DFT results

rhombohedral AsSbSe2Te (space group #160) by DFT-LDA (remark: without LO-TO splitting) => top optical phonon 208 cm-1
orthorhombic TiV2NbSi8 (space group #25), (001) in-plane biaxial strain of -2% by r2SCAN meta-GGA => density of states within about 0.4 eV of the Fermi level 0.433 states/eV per atom, mean in-plane stress, positive in tension -7.938 GPa
trigonal NbMo3S7Se (space group #156), at 8 GPa by GFN1-xTB (tight binding) => density of states within about 0.4 eV of the Fermi level 0.292 states/eV per atom
polarite (BiPd), (100) in-plane biaxial strain of +0.8% by DFT (PBEsol) => lattice constant a 8.664 Å, lattice constant b 7.254 Å, lattice constant c 10.68 Å, density 12.49 g/cm³, mean distance to the nearest neighbour 2.846 Å, shortest distance from Bi to its first shell of neighbours 2.846 Å; vs experiment: BiPd (Cmc21): a = 8.707, b = 7.203, c = 10.662 Å (diffraction, on the paper's own axes); unstrained BiPd (sobolevskite, P63/mmc): density 11.88 g/cm³ (X-ray density)
GaSbAs2 (space group R3m), on the lattice of GaAlAs2 by DFT (PBEsol) => lowest optical phonon at the zone centre (negative if imaginary) 38.68 cm⁻¹
cubic ordered Ge0.5Si0.5O2 (space group #216) by r2SCAN meta-GGA => volume 19 Å³/atom
orthorhombic PbSi7 (space group #38) by r2SCAN meta-GGA => volume 22 Å³/atom
rhombohedral ZrNb3C4 (space group #166), (0001) in-plane biaxial strain of -1.5% by DFT (PBE) => lattice constant a 3.158 Å, lattice constant c 31.75 Å, density 7.591 g/cm³, mean distance to the nearest neighbour 2.243 Å, shortest distance from Nb to its first shell of neighbours 2.232 Å, longest distance from Nb to its first shell of neighbours 2.237 Å
tetragonal InBi (space group #129) by MACE-MPA-0 (machine-learned potential) => volume 32 Å³/atom; vs experiment: volume 29.88 Å³/atom (diffraction)
rhombohedral InScO3 (space group #160) by DFT (PBEsol) => volume 13 Å³/atom
RuPt2Te6 (space group C2/m) by PET-OMAD-S (machine-learned potential) => volume 24 Å³/atom
tetragonal Hf2GeSiO8 (space group #82) by r2SCAN meta-GGA (remark: doubtful) => hole mass (harmonic mean over directions) 1.512 m_e